Simulation summary

Substitutional Cd on the Zr site (Cd_Zr) in m-O₂Zr (1 in 8) was studied in r2SCAN, where its substitution energy equals 11.43 eV. the (010) Ge₄ScZr surface [Amm2, orthorhombic] (7.6 Å film) was studied in r2SCAN, where its mean distance to the nearest neighbour equals 2.617 Å, its distance between the film's outermost nuclei equals 6.507 Å and its shortest distance between two atoms equals 2.432 Å. TiSi2 [P21/m] was studied in HSE06, where its density of states within about 0.4 eV of the Fermi level equals 0.216 states/eV per atom, its shear modulus (Hill average) equals 118.2 GPa, its Young's modulus (Hill average) equals 278.0 GPa, its Poisson's ratio (Hill average) equals 0.176, its longitudinal speed of sound in a polycrystal equals 8.552 km/s and its transverse speed of sound in a polycrystal equals 5.362 km/s. Experiment gives TiSi2 (Fddd) a shear modulus of 115 GPa, a Young's modulus of 258.9 GPa (293 K), a Poisson's ratio of 0.188 (single crystal, Hill average of Nakamura's measured elastic constants), a longitudinal speed of sound of 8.63 km/s (at room temperature, from the elastic constants, on a single crystal) and a transverse speed of sound of 5.345 km/s (single crystal, Hill average of Nakamura's measured single-crystal elastic constants). Within r2SCAN, C₃W₄ [I4/mmm, tetragonal] is found to have a lattice constant a of 4.319 Å and a lattice constant c of 8.469 Å. Within PBEsol, a neutral vacant Ga site (Va_Ga) in Ga₂NTi₃ [P4₁32, cubic] (24-atom cell) is found to have a density of states within about 0.4 eV of the Fermi level of 0.830 states/eV per atom. ordered Hf₀.₅Ti₀.₅VO₄ [Pm, monoclinic] was studied in PET-OMat-S (machine-learned potential), where its transverse speed of sound in a polycrystal equals 2.635 km/s and its elastic Debye temperature equals 338.9 K. Within r2SCAN, a neutral vacant Ga site (Va_Ga) (site 5 of 8) in ordered GaP₀.₁₂₅As₀.₅Sb₀.₃₇₅ [Cm, monoclinic] (32-atom cell, from the pure elements) (remark: doubtful) is found to have a defect formation energy of 2.65 eV. Within MACE-MPA-0 (machine-learned potential), a neutral Pt-on-Fe antisite in FeCo3Pt4 [I4/mmm] (32-atom cell, from the pure elements) is found to have a defect formation energy of 0.62 eV. the (110) Br₂I₂In₂Sn surface [C2/m, monoclinic] (12.4 Å film) was studied in r2SCAN+rVV10+SOC (remark: doubtful: it includes the strain energy of another functional's geometry), where its surface energy equals 0.20 J/m2. Within EAM (force field), TiAl4 [I4/m] is found to have a volume of 17.0 Å³/atom. Within PBEsol, Pb₂Sn₂Ta₁₁Ti [C2, monoclinic] is found to have a volume of 18.4 Å³/atom. Ag₂CuFeO₄ [P2/m, monoclinic] was studied in PBEsol+U (remark: doubtful), where its largest spin moment on one atom equals 3.548 μB. Within PET-OMAD-S (machine-learned potential), Pt substituting for Pd in Sr2Pd [I4/mmm] (1 in 9) is found to have a substitution energy of -0.50 eV. Substitutional Ta on the Al site (Ta_Al) in 413 MAX phase AlN₃Ti₄ (25% Ta) was studied in HSE06 (remark: doubtful: the k-mesh, or the interpolation on it, may be too coarse), where its net spin moment of the cell equals 0.375 μB and its largest spin moment on one atom equals 0.152 μB. ordered Ta₃.₅Nb₀.₅N₃ [C2/m, monoclinic] was studied in r2SCAN, where its volume equals 11.8 Å³/atom. Within r2SCAN, a neutral W antisite on the Ti site (W_Ti) (site 1 of 2) in N₅TaTi₂W₂ [P3m1, trigonal] (40-atom cell) is found to have a mean outward shift of the defect site's first shell of neighbours of -0.010 Å and a largest shift of a host atom of 0.029 Å. Substitutional Ta on the Ti site (Ta_Ti) in CGaTi₂ MAX phase (1 in 16) was studied in HSE06, where its density of states within about 0.4 eV of the Fermi level equals 0.262 states/eV per atom. BaRh2B2 [I4/mmm] was studied in r2SCAN, where its lattice constant a equals 3.911 Å and its lattice constant c equals 11.43 Å. Experimentally, BaRh2B2 (I4/mmm) has a = 3.915 Å. Within r2SCAN+rVV10, Al₃Co₂Ti₃ [P6̄2m, hexagonal] is found to have a density of states within about 0.4 eV of the Fermi level of 0.539 states/eV per atom. Within LDA, Co₇Ge₆Hf₄ [Im3̄m, cubic] is found to have a density of states within about 0.4 eV of the Fermi level of 0.519 states/eV per atom. Within PET-OMat-S (machine-learned potential), substitutional Mn on the B site (Mn_B) in BMg₃N₃ [P4/mmm, tetragonal] (1 in 8) is found to have a substitution energy of 3.24 eV. Substitutional Zr on the Hf site (Zr_Hf) in Al₄HfTa [F4̄3m, cubic] (1 in 4) was studied in LDA, where its reflectance at 589 nm equals 53.95 %, its refractive index at 589 nm equals 4.020, its extinction coefficient at 589 nm equals 3.117, its refractive index at 193 nm equals 1.292 and its extinction coefficient at 193 nm equals 2.748. Cu₂InS₂Se [Cc, monoclinic] was studied in MVS, where its density of states within about 0.4 eV of the Fermi level equals 0.488 states/eV per atom. Within SOGGA, BaGeSi [Amm2, orthorhombic] is found to have a volume of 25.4 Å³/atom.